DFT results

YCI (space group C2/m) was studied in DFT-PBEsol, where its ρ_calc equals 5.21 g/cm3 and its D(EF) equals 0.29 per eV per atom.

chromium bromide (CrBr₃) (space group R3̄) was studied in DFT-HSE06, where its computed energy band gap equals 3.01 eV. In experiments on CrBr3 (R-3), the optical gap is 1.68 eV (4.2 K, optical absorption).

Within r²SCAN+U, potassium lanthanum titanium oxide (KLaTi₂O₆) (space group P4/mmm) is found to have a formation energy from the elements of -3.36 eV/atom.

InAlO3 (space group P63/mmc) was studied in DFT-HSE06, where its computed minimum vertical gap between the valence and conduction bands equals 4.39 eV.

CeNi2Sn2 (space group I4/mmm) was studied in DFT-r2SCAN, where its volume equals 20.4 A^3/atom. Measurements on CeNi2Sn2 (I4/mmm) find a volume of 19.95 Å³/atom (diffraction).

magnesium aluminum selenide (MgAl₂Se₄) (space group P3m1) was studied in HSEsol, where its computed energy band gap equals 0.33 eV.

calcium yttrium aluminum oxide (CaYAlO₄) (space group C2/m) was studied in DFT-r2SCAN, where its formation energy from the elements equals -3.51 eV/atom.

LaTbNi4Sb4 (space group P4mm) was studied in DFT-r2SCAN, where its formation energy from the elements equals -0.67 eV/atom.

Within r²SCAN+rVV10, rubidium potassium holmium fluoride (Rb₂KHoF₆) (space group P2₁/c) is found to have a formation energy from the elements of -3.63 eV/atom.

Within DFT-HSE06, LuY3S4I4 (space group Cmm2) is found to have a computed energy band gap of 3.50 eV.

CuZnO(PO₄) (space group C2/m) was studied in DFT-r2SCAN, where its formation energy from the elements equals -1.64 eV/atom.

Within derived from G0W0 with the Bethe-Salpeter equation (from r²SCAN), rubidium tin oxide (Rb₂SnO₃) (space group Cmcm) is found to have a computed distance of the optical gap E_opt from 3.9 eV of 0.29 eV.

Bi2Hf5S13 (space group C2/m) was studied in r²SCAN+rVV10, where its computed energy band gap equals 1.28 eV.

Sr₃BrCl₂F₃ (space group C2/m) was studied in DFT-PBE, where its computed minimum vertical gap between the valence and conduction bands equals 5.48 eV.

sodium tantalum sulfide (NaTaS₃) (space group Cmcm) was studied in DFT-r2SCAN, where its ρ_calc equals 5.12 g/cm3 and its cohesive energy per atom equals 4.73 eV/atom.

lithium silver fluoride (LiAgF₄) (space group Pmna) was studied in DFT-r2SCAN, where its magnetization M equals 0.00 μB per atom.